Ni3Sn4 (C2/m, monoclinic)
functional: B3LYP
cell length a: 12.505 Å
lattice constant b: 4.041 Å
lattice parameter c: 5.321 Å
unit cell parameter beta: 103.99 degrees
measured: a = 12.214, b = 4.06, c = 5.219 Å (diffraction, on the paper's own axes)

Ga2SnGeS6 (Fdd2, orthorhombic)
functional: HSEsol
cell length a: 7.156 Å
lattice constant b: 44.821 Å
lattice parameter c: 11.748 Å
measured: a = 7.229, b = 45.366, c = 11.607 Å (298 K, diffraction, on the paper's own axes)

InSb2S4Cl (C2/m, monoclinic)
functional: AM05
cell length a: 20.293 Å
lattice constant b: 3.842 Å
lattice parameter c: 11.823 Å
unit cell parameter beta: 120.21 degrees
measured: a = 19.877, b = 3.852, c = 11.484 Å (293 K, X-ray diffraction, on the paper's own axes)

Ni (Fm-3m)
functional: B3LYP
cell length a: 3.548 Å
measured: a = 3.524 Å (face-centered cubic, 300 K)

GdNi (Cmcm)
functional: LDA
cell length a: 3.620 Å
lattice constant b: 9.982 Å
lattice parameter c: 4.130 Å
measured: a = 3.778, b = 10.334, c = 4.238 Å (295 K, on the paper's own axes)

rutile SnO2
functional: rVV10
cell length a: 4.834 Å
lattice parameter c: 3.268 Å
measured: a = 4.738, c = 3.187 Å (tetragonal)

ThCr2Si2-type BaPd2As2
functional: PBE+D3
cell length a: 4.463 Å
lattice parameter c: 10.374 Å
measured: a = 4.489, c = 10.322 Å (ThCr2Si2-type tetragonal, single crystal, 300 K, powder X-ray diffraction)

full-Heusler Co2MnSn
functional: vdW-DF-cx
cell length a: 5.914 Å
measured: a = 5.999 Å (L2_1 Heusler)